Simulation summary

GGA-PBEsol gives rock-salt europium sulfide (remark: doubtful) a density of states within about 0.2 eV of the Fermi energy of 0.710 states/eV per atom and a spin polarization ratio near the Fermi energy of 82.33 %.
GGA-PBE gives YLiOS (space group P3m1) a compression modulus of 82 GPa.
PW91 predicts that a sheet of PtTe₂ (platinum ditelluride) has a valence band maximum below the vacuum level of 4.82 eV.
r2SCAN+D3(BJ) predicts that Al2TeSe (space group P63mc) has a hole effective mass (harmonic mean over directions) of 0.435 m0, a G_H of 16.64 GPa, an aggregate Young's modulus Y (VRH) of 41.53 GPa, a second-order elastic constant C11 of 86.80 GPa and a second-order elastic constant C12 of 22.61 GPa.
PET-OMAD-S (machine-learned potential) predicts that ordered Sn₀.₁Si₀.₉ (space group #119) has a volume per atom of 21.3 Å^3/atom.
PBE+D3(BJ) predicts that ordered In₀.₇₅Ga₀.₂₅Se (space group #156) has a second-order elastic constant C33 of 34.56 GPa and a second-order elastic constant C44 of 10.07 GPa.
DFT-LDA predicts that tetragonal titanium hydride (remark: doubtful) has a mean Fermi speed of 2.180 10⁵ m/s.
MACE-MPA-0 (machine-learned potential) gives Ga₃PSb₂ (space group #44) (-1.2% equibiaxial strain in (010)) a lowest zone-center optical phonon frequency (negative if imaginary) of 59.29 cm-1.
r²SCAN gives BePbCTe (space group #24) a density of states within about 0.2 eV of the Fermi energy of 0.362 states/eV per atom.
r²SCAN gives Cd4SSeTe2 (space group P3m1) (+1.5% biaxial strain in the (0001) plane, other dimensions held) an avg. NN distance r_NN of 2.702 Å, a min. Se–1NN distance of 2.680 Å and a longest Se bond length in the first coordination shell of 2.723 Å.
PET-OMat-S (machine-learned potential) predicts that Zr₆AlSiC₄ (space group #187) has a formation enthalpy of -0.83 eV per atom.
r²SCAN gives CsBiF₄ (space group #166) (under 3 GPa pressure) (remark: doubtful) a m_e* of 1.26 m0.
GGA-PBEsol gives a sheet of MoS₂ (molybdenum disulfide) (+1.5% in-plane biaxial strain) an avg. NN distance r_NN of 2.402 Å, a thickness between the outermost atoms of 3.087 Å, a min. S–1NN distance of 2.402 Å and a longest S bond length in the first coordination shell of 2.402 Å.
Experimentally, In (I4/mmm) has a bulk modulus of 41.8 GPa (synchrotron powder X-ray diffraction to 56 GPa). GGA-PBE gives fcc indium a compression modulus of 35 GPa.
GGA-PBE gives a sheet of HfSe₂ (hafnium diselenide) (using the HfS₂ cell parameters) a valence band maximum below the vacuum level of 5.20 eV.
HSE06@PBE gives InGa2AlSe4 (space group P3m1) (+2% biaxial strain in the (0001) plane) a theoretical lowest direct bandgap of 1.107 eV.
When unstrained BaAl2B2O7 (R32) is measured, the optical gap is 6.19 eV. HSE06@PBE predicts that BaAl2B2O7 (space group R32) (+3% biaxial strain in the (0001) plane) has a theoretical band gap E_g of 6.29 eV.
PET-OMat-S (machine-learned potential) gives Sn₂GeC₅ (space group #156) a volume per atom of 12.9 Å^3/atom.
PET-OMAD-S (machine-learned potential) gives In₂GaAlN₄ (space group #8) (under uniaxial strain of +0.75% in the [100] direction) a total energy per atom referenced to zero strain of 0.444 meV atom⁻¹ and a uniaxial stress (+ tensile, − compressive) of 1.457 GPa.
PET-MAD-S 1.6 (machine-learned potential) predicts that InSc₃Al₂N₆ (space group #8) has a lowest zone-center optical phonon frequency (negative if imaginary) of 136.9 cm-1.
r²SCAN gives Mg3ZrSn2O9 (space group P-3m1) a volume per atom of 13.4 Å^3/atom.
PET-OMAD-S (machine-learned potential) predicts that CsRbH2 (space group P4/mmm) has a lowest zone-center optical phonon frequency (negative if imaginary) of 36.60 cm-1.
As measured, ZnS (P63mc) has a band gap of 3.91 eV (2H, 2 K, gap at Gamma). r2SCAN+D3(BJ) gives wurtzite ZnS (space group P63mc) a theoretical band gap E_g of 2.88 eV.
DFT-LDA gives Cd₂ZnCl₆ (space group #12) (+1.6% biaxial strain in (010), no Poisson relaxation) a m_e* of 0.33 m0.